Computed values

formula  symmetry  system  functional  remark  result  lab value
3R-ScAgO₂  -  -  r2SCAN  -  computed band gap Eg 2.6 eV  optical gap 3.8 eV (powder, diffuse reflectance)
TaTi₂CN₂  P3m1, no. 156  -  MACE-MPA-0 (machine-learned potential)  -  elastic stiffness c44 28.08 GPa; polycrystalline Poisson's ratio ν (Hill average) 0.355  -
AlCu  P-1, no. 2  -  PBEsol  -  ΔHf -0.2 eV per atom  AlCu (η2, C2/m): formation enthalpy -39.9 kJ/mol
perovskite-type Mn₄C  -  -1% equibiaxial strain in (111)  PBE  doubtful  total magnetic moment per atom 0.0 μB/atom  -
L12 NbZn3  Pm-3m  -  r2SCAN  -  density of states N(E) averaged over approximately EF ± 0.2 eV 0.328 states/eV per atom; ⟨vF⟩ 5.757 10⁵ m/s; GH 80.60 GPa; isotropic Young's modulus in the Voigt–Reuss–Hill (VRH) scheme 202.1 GPa; elastic stiffness c11 216.1 GPa; elastic stiffness c12 96.82 GPa  -
ordered Mg₀.₅Zn₀.₅O  R-3m, no. 166  uniaxially strained by +2% along [1-100]  PET-OMAD-S (machine-learned potential)  -  ΔE vs. the undeformed cell 2.791 meV atom⁻¹; tension-positive uniaxial stress 4.510 GPa  -
HfSSe  P3m1, no. 156  under biaxial strain of +1.5% in the (0001) plane, other dimensions fixed  LDA  -  ΔE vs. the undeformed cell 4.827 meV atom⁻¹; average in-plane normal stress (+ tensile, − compressive) 2.338 GPa  -
wurtzite CdTe  P6₃mc, no. 186  -  PET-OMAD-S (machine-learned potential)  without LO-TO splitting  maximum zone-center phonon frequency (no LO-TO splitting) 144 1/cm  CdTe (F-43m): highest zone-centre phonon 141 cm⁻¹ (Raman scattering)